First-principles data

| Compound | Space group | System | Functional | Remark | Result | observed |
|---|---|---|---|---|---|---|
| GeSi7C2 | R3m | - | r²SCAN+SOC | - | volume 16.4 Å³ per atom | - |
| WRuIr<sub>2</sub> | Amm2 | - | HSE06 hybrid DFT | - | volume 14.1 Å³ per atom | - |
| LaZrPd2 | P4/mmm | - | MACE-MPA-0 (machine-learned potential) | without LO-TO splitting | highest zone-center phonon 130 cm⁻¹ | - |
| Y<sub>3</sub>B<sub>2</sub> | R-3m | at the lattice parameters of Y<sub>3</sub>C<sub>2</sub> | r²SCAN+D3(BJ) | - | mean distance to the nearest neighbour 2.534 Å; mean distance from the B site to its 6 nearest neighbours 2.586 Å | - |
| Zn<sub>3</sub>InGaSe<sub>6</sub> | R3m | - | r2SCAN meta-GGA | - | volume 24.0 Å³ per atom | - |
| ZrTiAg | I4mm | under uniaxial strain of -2% in the [100] direction | r²SCAN+D3(BJ) | - | density of states within about 0.2 eV of the Fermi level 0.694 states/eV per atom; mean Fermi velocity 3.317 10⁵ m/s; energy relative to the unstrained cell 2.817 meV/atom; uniaxial stress, positive in tension -2.414 GPa | - |
| NbPt<sub>2</sub> | Immm | - | r2SCAN meta-GGA | - | volume 15.8 Å³ per atom | volume = 15.60 Å³/atom (diffraction) |
| In<sub>6</sub>NP<sub>4</sub>As | R3 | - | LC-ωPBE | - | volume 22.9 Å³ per atom | - |